Experiment gives NaNbO3 (Pbcm) a static permittivity of 260 (298 K, at 1 kHz). sodium niobate (NaNbO3) in R3c was studied in PBEsol, where its static relative permittivity equals 50.9. SnPbTi2O6 in I4mm was studied in PBEsol, where its static relative permittivity equals 48.6. BeZnTeS in Cm was studied in PBEsol, where its static relative permittivity equals 9.8. Experimentally, BiSbO4 (C2/c) has a static permittivity of 20.1 (powder, dielectric measurement at 1 MHz). Within PBEsol, bismuth antimonate (BiSbO4) in I41/a is found to have a static relative permittivity of 34.8.